Simulation summary

At the r2SCAN+rVV10 level, Ca$_2$IrZn$_3$ [R-3m] shows a volume of 18.1 Å³/atom.
According to r²SCAN, trirutile zinc tantalate has a volume of 11.5 Å³/atom. Experiment gives ZnTa2O6 (Pbcn) a volume of 11.32 Å³/atom (diffraction).
At the r2SCAN+rVV10 level, K$_2$Li$_2$S$_4$Ti [I-42m] shows a volume of 28.5 Å³/atom.
At the r²SCAN level, K$_6$MgSi$_8$ [R-3c] shows a volume of 32.4 Å³/atom.
At the GGA-PBE level, cubic ytterbium(II) fluoride shows a volume of 15.0 Å³/atom.
According to r²SCAN, cubic perovskite RbMgF3 [Pm-3m] has a volume of 13.3 Å³/atom.
At the r²SCAN level, SrGeN2 [P21/c] shows a volume of 15.2 Å³/atom.
At the GGA-PBE level, FeLu$_2$Mn$_3$ [C2/m] shows a volume of 15.6 Å³/atom.
At the r2SCAN+U level, Cl$_6$TlVW [P3m1] shows a volume of 28.8 Å³/atom.
According to r²SCAN, Pb2CdTeO6 [P21/c] has a volume of 14.1 Å³/atom.
According to r²SCAN, C$_3$CuLi$_2$N$_3$ [R3m] has a volume of 13.0 Å³/atom.
According to r2SCAN+rVV10, I$_3$Li$_2$Rb [P-4m2] has a volume of 35.2 Å³/atom.
According to r²SCAN, antiperovskite CFe$_3$Sn [Pm-3m] has a volume of 12.1 Å³/atom.
At the r²SCAN level, CsORb [Pnma] shows a volume of 26.1 Å³/atom.
According to r2SCAN+rVV10, BaC$_2$Ni [I-4m2] has a volume of 20.6 Å³/atom.
At the r²SCAN level, F$_6$KLiZr [P4/nmm] shows a volume of 15.0 Å³/atom.